DFT-r2SCAN run on LiSnBr3 (P21/m) finished: average volume per atom = 32 Å3/atom
DFT-HSE06 run on monoclinic Pd3PtTe4 (C2/m) finished: average volume per atom = 21 Å3/atom
DFT-r2SCAN run on hexagonal AgC2Na (P-6m2) finished: average volume per atom = 22 Å3/atom
DFT-HSE06 run on CaZn2As2 (P-3m1) finished: average volume per atom = 21 Å3/atom [experimental value: volume 21.03 Å³/atom (diffraction)]
DFT-r2SCAN run on monoclinic In4Sn (C2/m), -0.75% biaxial strain in the (001) plane finished: average volume per atom = 26 Å3/atom
DFT-PBEsol run on orthorhombic CuMoNi2 (Pmm2) finished: average volume per atom = 12 Å3/atom
DFT-HSE06 run on tetragonal HgNa2S4Si (I-42m), -4.5% uniaxial strain along [110] finished: average volume per atom = 24 Å3/atom
r2SCAN+rVV10 run on Zn2GaPN4 (I-4) finished: average volume per atom = 11 Å3/atom
DFT-r2SCAN run on rhombohedral AgAl4Cu (R-3m) finished: average volume per atom = 17 Å3/atom
DFT-PBEsol run on trigonal ordered In0.75Ga0.25Sb0.5As1.5 (P3m1) finished: average volume per atom = 28 Å3/atom
PET-MAD-S 1.6 (machine-learned potential) run on SiGe (P3m1), +4.5% biaxial strain in the (0001) plane finished: average volume per atom = 23 Å3/atom
DFT-PBEsol run on tetragonal BiHfZn (P4/nmm) finished: average volume per atom = 22 Å3/atom